Computed values

SevenNet-l3i5 (machine-learned potential) predicts that LaNi₂In (Pmma) has a V/N of 20 Å^3/atom.
DFT-LDA gives PbAt₂ (R-3m) a CBM effective mass of 0.17 m0.
PBE0 gives Ag₂Li₂TiS₄ (I-42m) a calculated bandgap of 3.7 eV.
HSE gives SnS₂ (stannic sulfide) (Fd-3m) a CBM effective mass of 0.42 m0.
LDA+U predicts that Cs5CoSeO2 (P4/mmm) has a largest local spin magnetic moment μ_spin of 1.842 μB.
SCAN+rVV10 gives ZrMo₂O₈ (zirconium(IV) molybdate) (P-3m1) (at 1.5 GPa) a V/N of 13 Å^3/atom. Measurements on ZrMo2O8 (C2/c) at ambient pressure find a volume of 13.00 Å³/atom (diffraction).
DFT-LDA gives CuInSnTeSe₃ (P1) a calculated bandgap of 0.3 eV.
SOGGA gives Nb5Mo3 (P4/mmm) (-0.8% uniaxial strain along [001]) a V/N of 16 Å^3/atom.